DFT results

formula	space group	case	theory	remark	result	observed
BaSrIr2O6	P3m1	-	vdW-DF-cx	doubtful: it includes the strain energy of another functional's geometry	energy of formation -1.87 eV per atom	-
Sc₃Zr	P6₃/mmc	(0001) surface, slab thickness = 7.6 Å	GGA-PBEsol	-	surface energy 1.45 J/m²	-
ScNi₂Ag	P4/mmm	Lu on the Sc site (Lu_Sc), x_Lu = 25%	r2SCAN+rVV10	doubtful: differences from other cells or methods may come from unequal k-meshes, smearings or other settings	density of states within about 0.4 eV of the Fermi level 0.387 states/eV per atom	-
Hf₅BN₄	I4/m	-	AM05	-	density of states within about 0.4 eV of the Fermi level 0.246 states/eV per atom	-
BaGdO2	R-3m	-	GGA-PBEsol	-	density of states within about 0.2 eV of the Fermi level 0.368 states/eV per atom; mean Fermi velocity 5.110 10⁵ m/s; spin polarisation near the Fermi level -29.03 %; shear modulus (Hill average) 65.63 GPa; Young's modulus (Hill average) 163.8 GPa; elastic constant C11 200.8 GPa	-
MgRuAs	P4/nmm	neutral Mg vacancy, 24-atom cell	SG4	-	density of states within about 0.4 eV of the Fermi level 0.423 states/eV per atom	-
Heusler TiCo₂Si	-	(110) surface, slab thickness = 6.0 Å	r²SCAN	-	surface energy 2.44 J/m²	-
MgMoF₅	C2/c	neutral antisite Mg on the Mo sublattice (Mg_Mo), 28-atom supercell	GGA-PBEsol	not the ground state	net spin moment of the cell 8 μB; largest spin moment on one atom 1.761 μB	-
NbVGe2Sb2	P4mm	neutral Nb vacancy, 24-atom cell	r2SCAN+D3(BJ)	-	density of states within about 0.4 eV of the Fermi level 0.347 states/eV per atom	-
tetragonal perovskite SnTiO₃	-	-	PET-MAD-S 1.6+D3(BJ) (machine-learned potential)	-	bulk modulus 63 GPa	SnTiO3 (R-3): bulk modulus = 23 GPa (synchrotron powder diffraction in a diamond anvil cell to 19 GPa)
YSc₂Hf₃CN₅	Cm	-	r²SCAN	-	energy of formation -1.96 eV per atom	-
hcp Al	P63/mmc	(10-11) surface, 19.6 Å film	r²SCAN	-	work function 4.14 eV	Al (Fm-3m): work function = 4.08 eV (approximate, electrode metal)
BaCaSb	P4/nmm	(001) surface, slab thickness = 17.6 Å	r²SCAN	-	mean distance to the nearest neighbour 3.395 Å; distance between the film's outermost nuclei 15.48 Å; shortest distance between two atoms 3.239 Å	-
ThTlTe₂Br	P2₁/m	-	HSE	-	theoretical band gap 1.98 eV	-
Y2AgGe2	P4/mbm	-	HISS	-	density of states within about 0.4 eV of the Fermi level 0.325 states/eV per atom	-
ordered In₂Al₁.₅Ga₀.₅NAs₃	Cm	-	GGA-PBEsol	-	volume 21.6 Å³ per atom	-
NpTe	Fm-3m	(110) surface, 4.3 Å film	r2SCAN+SOC	doubtful: it includes the strain energy of another functional's geometry	surface energy 0.55 J/m²	-
ordered Mg₀.₃₇₅Zn₀.₆₂₅S₀.₆₂₅Se₀.₃₇₅	Pm	Cl on the Se site (Cl_Se) (site 3 of 3), substitution level 1/6	MACE-MPA-0 (machine-learned potential)	-	substitution energy -0.21 eV	-
Sr4BiP2	I-42d	Pb substituting for Bi, 1 in 4	r²SCAN	-	density of states within about 0.4 eV of the Fermi level 0.592 states/eV per atom	-
BaAgSn	P4/nmm	(100) surface, slab thickness = 4.9 Å	HSE	-	theoretical band gap 0.00 eV	-
FeRhPd	P4/nmm	(100) surface, slab thickness = 6.7 Å	r²SCAN	-	density of states within about 0.2 eV of the Fermi level 0.779 states/eV per atom; spin polarisation near the Fermi level -27.80 %; largest spin moment on one atom 3.350 μB	-
ordered Mg₀.₆₂₅Zn₀.₃₇₅O	P3m1	-	HSE	-	theoretical widest gap near the Fermi level 3.583 eV; theoretical gap between filled and empty levels 3.583 eV	-
TiSiC₂	P4̄m2	(100) surface, slab thickness = 14.3 Å	HSE12s	-	ionization potential 4.73 eV	-
SnCoGe	F4̄3m	-	GGA-PBEsol	-	energy of formation -0.12 eV per atom	-
RbNa₂NiO₂	I4/mmm	(100) surface, slab thickness = 4.6 Å	r²SCAN	-	largest spin moment on one atom 0.843 μB	-
Mg₂VIn₃S₈	R3̄m	neutral interstitial Cu (Cuᵢ), 28-site supercell, all Δμ = 0 relative to the elemental phases	TM	doubtful: it includes the strain energy of another functional's geometry	defect formation energy 0.43 eV	-
L12 Ni₃Ge	Pm3̄m	-	r²SCAN	-	lattice constant a 3.534 Å	a = 3.56 Å (L1_2)
rock-salt ScS	Fm3̄m	Mn on the Sc site (Mn_Sc), substitution level 1/16	SOGGA	-	substitution energy 2.95 eV	-
Y4AlCl5	P-1	neutral Y vacancy (next to 2 Al and 4 Cl), 30-atom cell, from the pure elements	GGA-PBEsol	-	defect formation energy 0.86 eV	-
CaMgP2Te5Se	P1	-	rev-vdW-DF2	-	hole mass (harmonic mean over directions) 0.533 m_e; energy of mixing from CaMgP2Se6 and CaMgP2Te6 in the R3 structure 5.635 meV/atom	-
zinc-blende InSb	-	-	GGA-PBEsol	-	bulk modulus 43 GPa	bulk modulus = 47 GPa (zincblende)
BaIr₂Sn₂	Fddd	(010) surface, slab thickness = 8.6 Å	PET-OMAD-S (machine-learned potential)	-	surface energy 1.08 J/m²	-